alpha-aluminium orthophosphate, +1.6% biaxial strain in the (0001) plane / GGA-PBEsol / energy relative to the unstrained cell 0.742 meV/atom / mean in-plane stress, positive in tension 0.941 GPa
Ni3B (R-3c), on the lattice of Ni3C / PW91 (remark: doubtful) / density of states within about 0.2 eV of the Fermi level 0.466 states/eV per atom
InGaTe2 (indium gallium telluride) (I222, orthorhombic) / PET-MAD-S 1.6 (machine-learned potential) / volume 31.0 Å³/atom
InGa5Al2N8 (indium gallium aluminum nitride) (I-4m2, tetragonal) / PET-OMat-S (machine-learned potential) / formation energy -0.64 eV/atom
intermetallic PtCu3 (C2/m, monoclinic) / GGA-PBE / calculated band gap 0.00 eV; vs experiment: PtCu3 (disordered fcc (A1), Fm-3m): band gap 0 eV (metallic, no gap)
rock-salt columbium carbide (Fm-3m, cubic), at 4.5 GPa / r²SCAN / density of states within about 0.2 eV of the Fermi level 0.347 states/eV per atom / mean Fermi velocity 8.550 10⁵ m/s
BC8 germanium, at 2 GPa / GGA-PBEsol / volume 20.4 Å³/atom; vs experiment: Ge (Fd-3m) at ambient pressure: volume 22.64 Å³/atom (298 K, diffraction)
Na4CuPdF8 (sodium copper palladium fluoride) (P-1, triclinic), -1.6% biaxial strain in the (100) plane / HSE / net magnetic moment 0.07 μB/atom